DFT results

We ran PBEsol, with HSE06's band energies on chalcopyrite AgAlTe₂ and found that its momentum relaxation time of holes is 55 fs, its hole mobility along c, where the crystal is tetragonal, trigonal or hexagonal is 250 cm²/(V s), its hole mobility from full matrix elements, along the best axis is 250 cm²/(V s), its size of the Seebeck coefficient with 10¹⁸ holes per cm³, by that model is 380 μV/K, its holes' density-of-states mass on HSE06's bands is 0.54 mₑ and its electron mobility in the basal plane, where the crystal is tetragonal, trigonal or hexagonal is 1200 cm²/(V s).
When the orthorhombic O4 Sb1 Ta1(010) surface (space group Pnna) is calculated with r²SCAN (remark: may be polar), the surface energy is 1.38 J/m2.
When the hexagonal Ga1 Hf2 N1(101̄2) surface (space group P6₃/mmc) is calculated with r2SCAN+rVV10, the surface energy is 2.18 J/m2.
When hexagonal B3 Mo2 (space group P6₃/mmc) is calculated with isotropic Eliashberg theory in r2SCAN, the superconducting temperature by isotropic Eliashberg theory in r2SCAN, with any correction for spin-orbit coupling is 9.6 K.
When tetragonal Cd2 Mg1 Se4 Zn1 (space group I4̄) is calculated with AMSET without the carriers' screening of phonons (r2SCAN's bands fitted to HSE06's, with spin-orbit coupling), the share of polar phonons in the pure crystal's scattering of electrons at 900 K is 96 %, the ratio of the best axis's peak power factor with electrons at 900 K by AMSET to the worst axis's at that doping is 1.0, the peak power factor with electrons at 900 K by AMSET along the best axis is 4.4 μW/(cm K²), the conductivity with 10¹⁹ electrons per cm³ at 900 K by AMSET is 87 S/cm and the mobility with 10¹⁹ electrons per cm³ at 900 K by AMSET is 55 cm²/(V s).
When the monoclinic Ag2 Hg1 S2 Sn1 Te2(111̄) surface (space group C2) is calculated with r²SCAN, the surface energy is 0.19 J/m2.
When orthorhombic Ag1 Ba1 Ho1 Se3 (space group Cmcm) is calculated with PBEsol, with the gap widened to HSE06's (remark: 4f levels left out), the electronic permittivity with the gap widened to HSE06's is 6.7 and the static permittivity with the gap widened to HSE06's is 18.2.
When CuInW2O8 (space group C2/c) is calculated with r²SCAN, the volume is 11.6 Å³/atom. In the lab, it shows a volume of 11.68 Å³/atom (diffraction).
When quadruple perovskite SrCu₃Sn₄O₁₂ is calculated with r2SCAN+U+rVV10, the largest atomic moment is 0.70 μB, the magnetisation is 0.15 T and the lead of parallel spins over the best other order is 1 meV per magnetic atom.
When rhombohedral Bi1 O3 Tb1 (space group R3c) is calculated with r²SCAN, the lattice thermal conductivity in its best direction at 300 K by the Boltzmann equation in r2SCAN is 3.50 W/(m K).
We ran DD-r2SCANH with spin-orbit coupling on tetragonal O1 Se1 Th1 (space group P4/nmm) and found that its theoretical band gap is 1.50 eV. In experiments on it, the band gap is 1.65 eV (single crystal, single-crystal optical absorption).
We ran r²SCAN on Sc3GaO6 (space group R-3) and found that its lattice thermal conductivity in its best direction at 300 K by the Boltzmann equation in r2SCAN is 13.08 W/(m K) and its rise in the lattice thermal conductivity in r2SCAN at 300 K with one isotope of each element is 0.25 %.
We ran r²SCAN on the hexagonal Cr1 N2(0001) surface (space group P6₃/mmc) (spin-paired calculation) (remark: may be polar) and found that its surface energy is 2.91 J/m2.
We ran r²SCAN on La2BiO2 (space group I4/mmm) and found that its contrast of the reflectance between polarisations at 633 nm is 24 points, its mean ε2 of the transitions between bands from 800 to 2500 nm is 0.3, its mean absorption of a small sphere in water from 700 to 1350 nm is 28.07 μm² per μm³ and its mean absorption of a small sphere in water from 400 to 700 nm is 6.2 μm² per μm³.
When Sr3Rh(CN)3 (space group P63/m) is calculated with Boltzmann equation in r2SCAN, the share of the lattice thermal conductivity that is tunnelling between modes at 300 K by the Boltzmann equation in r2SCAN is 13.83 %, the ratio of the best direction's lattice thermal conductivity to the worst's at 300 K by the Boltzmann equation in r2SCAN is 1.70, the lattice thermal conductivity in its worst direction at 300 K by the Boltzmann equation in r2SCAN is 1.46 W/(m K), the mean width of the phonons, as a share of their frequency, at 300 K by the Boltzmann equation in r2SCAN is 4.75 % and the mean lattice thermal conductivity at 300 K by the Boltzmann equation in r2SCAN is 1.81 W/(m K).
When TiO₂-II is calculated with HSE, the theoretical band gap is 4.20 eV. As measured, TiO2 (Pbcn) has a band gap of 3.18 eV (powder, nanostructure, valence-loss EELS and UV-VIS diffuse reflectance).